triclinic AsBaF$_{7}$ (space group P$\bar{1}$, #2) by DFT-HSE06 => theoretical minimum vertical gap between the valence and conduction bands 6.39 eV, theoretical band gap with SOC 6.38 eV
K2ZrIrO6 (space group Fm-3m) by DFT-HSE06 => theoretical minimum vertical gap between the valence and conduction bands 0.93 eV
monoclinic O$_{6}$Se$_{2}$Y (space group P2$_{1}$/c, #14) by DFT-HSE06 => theoretical minimum vertical gap between the valence and conduction bands 1.48 eV
monoclinic HfMg$_{2}$O$_{4}$ (space group C2/m, #12) by GW (G0W0@r2SCAN) => theoretical minimum vertical gap between the valence and conduction bands 6.55 eV, Z$_{VBM}$ 0.79, quasiparticle renormalization factor Z at the CBM 0.85, theoretical band gap with SOC 6.55 eV, theoretical minimum direct band gap with spin-orbit coupling 6.55 eV
triclinic BrCl$_{6}$Cs$_{2}$Nb (space group P$\bar{1}$, #2) by DFT-HSE06 => theoretical minimum vertical gap between the valence and conduction bands 1.57 eV, theoretical band gap with SOC 1.47 eV
SrZnOSe (space group P212121) by DFT-HSE06 => theoretical minimum vertical gap between the valence and conduction bands 3.36 eV, theoretical band gap with SOC 3.29 eV
monoclinic BiCuIrO$_{5}$ (space group Cc, #9) by DFT-HSE06 => theoretical minimum vertical gap between the valence and conduction bands 1.02 eV
triclinic CrFeO$_{6}$Sr$_{2}$ (space group P1, #1) by DFT-HSE06 => theoretical minimum vertical gap between the valence and conduction bands 1.65 eV
orthorhombic Bi$_{2}$CuS$_{5}$Sc (space group Cmc2$_{1}$, #36) by DFT-HSE06 => theoretical minimum vertical gap between the valence and conduction bands 1.68 eV, theoretical band gap with SOC 1.32 eV, theoretical minimum direct band gap with spin-orbit coupling 1.32 eV
rhombohedral CdF$_{8}$Rb$_{3}$Tl$_{3}$ (space group R$\bar{3}$m, #166) by DFT-HSE06 => theoretical minimum vertical gap between the valence and conduction bands 4.96 eV, theoretical band gap with SOC 4.78 eV, theoretical minimum direct band gap with spin-orbit coupling 4.78 eV
MoO(SO4) (space group P-1) by DFT-HSE06 => theoretical minimum vertical gap between the valence and conduction bands 1.80 eV
monoclinic GeHfSe$_{6}$ (space group C2/m, #12) by DFT-HSE06 => theoretical minimum vertical gap between the valence and conduction bands 0.68 eV, theoretical band gap with SOC 0.65 eV, theoretical minimum direct band gap with spin-orbit coupling 0.65 eV
triclinic Bi$_{9}$O$_{26}$Si$_{6}$ (space group P1, #1) by DFT-HSE06 => theoretical minimum vertical gap between the valence and conduction bands 2.02 eV, theoretical band gap with SOC 1.93 eV
RbTlCeCl$_6$ (space group P$\bar{3}$1c, trigonal) by DFT-HSE06 => theoretical minimum vertical gap between the valence and conduction bands 2.39 eV, theoretical band gap with SOC 2.22 eV, theoretical minimum direct band gap with spin-orbit coupling 2.26 eV
tetragonal GaHgInTe$_{4}$ (space group I$\bar{4}$, #82) by r2SCAN+rVV10 => theoretical minimum vertical gap between the valence and conduction bands 1.05 eV, theoretical band gap with SOC 0.79 eV
MgNb2O6 (space group P21/c) by DFT-HSE06 => theoretical minimum vertical gap between the valence and conduction bands 4.50 eV, theoretical band gap with SOC 4.49 eV [lab value: MgNb2O6 (Pbcn): optical gap 4.2 eV (single crystal, 15 K, optical absorption edge)]